Simulation summary

[HSE06] In5Al3As8 (Cm), Fe substituting for Al (site 2 of 3), 1 in 6 (remark: doubtful: it includes the strain energy of another functional's geometry): ΔE_sub = 1.66 eV
[LDA] KNbP2O8 (C2/c), substitutional germanium on the phosphorus site, 1 in every 8 substituted: net μ_spin per cell = 1 Bohr magnetons
[r2SCAN] Hf3Cu2Al7 (C2/m), substitutional manganese on the copper site, 1 in every 6 substituted: a-axis lattice constant = 9.045 Å, length of lattice vector b = 5.215 Å, lattice parameter c = 8.703 Å, average nearest-neighbor distance at the 6-coordinate dopant site = 2.450 Å, relative change in volume per atom = -0.043 %
[HSE06] chalcopyrite CuGaTe2 (I-42d), (110) surface, 4.2 Å film: EA = 3.49 eV
[SevenNet-0 (machine-learned potential)] Y8PtSe3S4 (R-3m), neutral Se vacancy, 32-atom cell, from the pure elements: ΔEf = 4.18 eV
[HSE06] 6H-ZnS (P63mc), Ni substituting for Zn (site 2 of 3), 1 in 18 (remark: doubtful: the k-mesh, or the interpolation on it, may be too coarse): calculated widest gap in the density of states around EF = 0.740 eV, calculated electronic gap between occupied and empty levels = 0.684 eV; vs experiment: undoped ZnS (6H, P63mc): band gap = 3.84 eV
[PBEsol] Cs3IrF6 (C2/m), neutral oxygen at an interstitial site, 30-atom simulation cell: net μ_spin per cell = 2 Bohr magnetons
[rev-vdW-DF2] (010) ZrPdSn surface (Pnma), 4.5 Å thick layer: electronic DOS in a window of about ±0.2 eV centered on the Fermi energy = 0.810 states/eV per atom
[r2SCAN] potassium lanthanum sulfide (KLaS2) (R-3m), substitutional yttrium on the lanthanum site, 1 in every 7 substituted: ΔE_sub = 0.13 eV
[HISS] AgSbS2 (Pnma), (100) surface, 15.4 Å film: calculated smallest valence-to-conduction band gap at the same k-point = 1.831 eV; vs experiment: bulk AgSbS2 (miargyrite, monoclinic, Cc): band gap = 1.72 eV (powder, diffuse reflectance spectroscopy)
[HSE06] (111) Ca6Mg2O surface (Fm-3m), 5.8 Å thick layer: calculated band-gap energy = 0.00 eV
[r²SCAN+SOC] YZnNiGe2 (I-4m2), Zr substituting for Y, 1 in 5: electronic DOS in a window of about ±0.4 eV centered on the Fermi energy = 0.235 states/eV per atom
[LDA] Li2O (P42/mnm), (110) surface, 9.1 Å film (remark: doubtful: it includes the strain energy of another functional's geometry): specific surface energy = 0.82 J m-2
[LDA] Ti8C5 (R-3m): electronic DOS in a window of about ±0.4 eV centered on the Fermi energy = 0.524 states/eV per atom
[rev-vdW-DF2] (010) RbHg2InTe4 surface (I222), 13.2 Å thick layer: EA = 3.92 eV
[HSE06] GdCoSi3 (Fmm2): cell volume per atom = 15.5 Å³/atom
[SCAN+rVV10] orthorhombic tungsten semicarbide: electronic DOS in a window of about ±0.4 eV centered on the Fermi energy = 0.456 states/eV per atom
[HSE06] Zr4N (Pm-3m), neutral vacancy on the zirconium sublattice (12-fold site), nitrogen-rich, 40 atoms/cell (remark: doubtful: it includes the strain energy of another functional's geometry): ΔEf = 1.34 eV
[r2SCAN] Mg2CuGaS4 (I-42m), substitutional arsenic on the sulfur site, 1 in every 16 substituted: ΔE_sub = 2.63 eV
[mBJ] Ba3Si2GeO9 (R-3m): harmonic average of the effective mass of holes over crystal directions = 1.931 m0
[HSE06] Ga2SiTe (I-42d), neutral tellurium-on-gallium antisite defect, 64-atom simulation cell: calculated widest gap in the density of states around EF = 0.869 eV, calculated electronic gap between occupied and empty levels = 0.000 eV
[PET-OMAD-S (machine-learned potential)] Zn3TeS2 (Cmc21): GH = 30.10 GPa, modulus of elasticity (Hill average) = 78.17 GPa, highest Γ-point phonon frequency of the simulation cell = 316.2 cm⁻¹, ΔH_mix relative to ZnTe (P63mc) and ZnS (P63mc) = 29.72 meV per atom, Poisson's ratio νH in the Hill approximation = 0.298, longitudinal wave velocity of the polycrystalline aggregate = 4.611 km s⁻¹
[r2SCAN] Ti2FeCoSb2 (I-42d) (remark: doubtful: it includes the strain energy of another functional's geometry): formation energy per atom = -0.49 eV per atom
[MACE-MPA-0 (machine-learned potential)] SrCaTa2N2O4 (Pm): cell volume per atom = 13.4 Å³/atom